First-principles data

crystal	space group	system	functional	calculated band gap [eV]	experiment
Cd4SO3	P6_3mc, No. 186	-	B3LYP	1.60	-
PbS2 (lead(IV) sulfide)	I4/mcm, No. 140	ε_[100] = +1.2%, uniaxial	r²SCAN+SOC	0.00	-
Ir4NiSi2	R-3m, No. 166	+3% (0001) biaxial strain	rev-vdW-DF2	0.00	-
In4GaN5	R-3m, No. 166	-	r²SCAN+D3(BJ)	0.76	Ga0.2In0.8N (alloy, P63mc): band gap 0.98 eV (film, 10 K, photoluminescence)